Formula; Symmetry; Case; Functional; Remark; Result; experiment
tetragonal ordered In₀.₂₅Ga₀.₂₅Al₀.₅Sb; #111; -; HSE06; -; theoretical band gap 0.93 eV; -
monoclinic FrRbS₄; #12; -; PBEsol; -; average S nearest-neighbor distance 2.025 Å; -
orthorhombic ordered Ba₀.₅Sr₀.₅BrI; #74; -; TASK; -; conduction-band effective mass 0.51 m_0; -
L12 Ni₃Al; -; +2% uniaxial strain along [001], other dimensions held; vdW-DF2; -; "D(E) averaged from about 0.2 eV below to about 0.2 eV above EF 0.969 states/eV per atom; Fermi velocity averaged over the Fermi surface 2.291 10⁵ m/s; spin polarization around the Fermi energy -45.80 %; max. atomic spin moment ms 0.251 Bohr magnetons; E_strain 2.825 meV/atom; uniaxial normal stress (compression negative) 3.792 GPa"; unstrained Ni3Al (cubic Cu3Au type (L1_2), Pm-3m): ordered moment = 0.075 μB (for Ni, magnetisation)
GeSnSe2; C2/m; -; HISS; -; mean atomic volume 24.7 Å3/atom; -
RuWO4; I41md; -; HSE06; -; theoretical band gap 0.98 eV; -
monoclinic ordered SnTe₀.₇₅Se₀.₂₅; #5; -; LDA; -; D(E) averaged from about 0.2 eV below to about 0.2 eV above EF 0.273 states/eV per atom; -
tetragonal TiMoCu; #129; +1.5% biaxial strain in the (100) plane; r2SCAN; -; electrical resistivity at 300 K 13.5 μΩ cm; -
orthorhombic V₂N; #58; -; HSE06; without LO-TO splitting; highest Γ-point phonon frequency 684 1/cm; -
rhombohedral KLi₂Sb; #160; -; PET-OMat-S (machine-learned potential); -; "Voigt–Reuss–Hill shear modulus 9.47 GPa; VRH-averaged elastic modulus E 23.77 GPa; elastic stiffness constant C11 52.31 GPa; elastic stiffness constant C12 8.44 GPa; elastic stiffness constant C13 0.56 GPa; elastic stiffness constant C33 29.68 GPa"; -
ScRhNiCd; F-43m; -; r2SCAN; -; lowest zone-center optical phonon frequency (negative if imaginary) 145.4 1/cm; -
trigonal ordered HgSe₀.₅Te₀.₅; #156; +2.25% uniaxial strain along [1-100]; PET-OMAD-S (machine-learned potential); -; "E_strain 1.735 meV/atom; uniaxial normal stress (compression negative) 0.789 GPa"; -
monoclinic BaSrMgAs₂; #8; -; PBEsol; -; ΔEf -1.06 eV per atom; -
monoclinic CaC₂N₂Se₂; #15; +2.4% uniaxial strain along [010]; HSE06; -; d_max from N to its first coordination shell 1.171 Å; -
monoclinic ordered Cd₀.₂Zn₀.₈S₀.₄Te₀.₆; #8; -; r2SCAN; -; "mean electronic dielectric constant ε∞ 7.008; polarization-averaged long-wavelength refractive index 2.647"; -
Cs2ThPbSeS3; Pm; -; PBEsol; -; mean atomic volume 31.9 Å3/atom; -
trigonal ordered Mg₀.₅Cd₀.₂₅Zn₀.₂₅Te; #156; -; B1WC; -; theoretical band gap 2.00 eV; -
In5B2Sb7; I-4m2; -; PET-OMat-S (machine-learned potential); -; bulk elastic modulus 47 GPa; -
Mg2ScSn; P4/mmm; at 6 GPa; BEEF-vdW; -; "D(E) averaged from about 0.2 eV below to about 0.2 eV above EF 0.365 states/eV per atom; Fermi velocity averaged over the Fermi surface 6.409 10⁵ m/s"; -
Sc2TeS; R3m; -; HSE06; without LO-TO splitting; highest Γ-point phonon frequency 339 1/cm; -
trigonal In₂GaAl₃N₆; #157; -; evGW0@PBEsol; -; theoretical band gap 2.70 eV; -
Ag3VS2Se2; Cmm2; -; r2SCAN; -; ΔEf -0.44 eV per atom; -
Hf2Ga; I4/mmm; -; r2SCAN; -; ΔEf -0.37 eV per atom; -
orthorhombic Hf₂Ti₂CN; #65; -; PBEsol; -; mean atomic volume 14.0 Å3/atom; -
rhombohedral Zr₂InN; #166; -; PBEsol; -; "lowest zone-center optical phonon frequency (negative if imaginary) 89.89 1/cm; ab-plane electron-phonon resistivity at 300 K 26.89 μΩ cm; ρc (phonon-limited, 300 K) 29.23 μΩ cm; electron-phonon interaction constant lambda 0.374; electron mean free path at 300 K 7.691 nm"; -
cubic KSrBi; #216; -; vdW-DF2; -; bulk elastic modulus 18 GPa; -
perovskite MgGeO₃; #62; -; rigid-ion Morse (force field); -; mean atomic volume 9.4 Å3/atom; MgGeO3 (C2/c): volume = 10.88 Å³/atom (293 K, diffraction)
tetragonal CaHfPt₂Sn; #119; -; HSE06; -; bulk elastic modulus 114 GPa; -
W4Nb7Mo; I4/mmm; -; r2SCAN; -; bulk elastic modulus 226 GPa; -
hexagonal CaPtSi₂; #194; -; PBEsol; doubtful: the average over energy may be far from the value at the Fermi level itself, and can even change the other way; D(E) averaged from about 0.2 eV below to about 0.2 eV above EF 0.362 states/eV per atom; -
orthorhombic Y₂Zr₂PbSb; #74; -; PET-MAD-S 1.6 (machine-learned potential); -; mean atomic volume 26.4 Å3/atom; -
LaZnSi; P63/mmc; -; r2SCAN; -; mean atomic volume 22.5 Å3/atom; -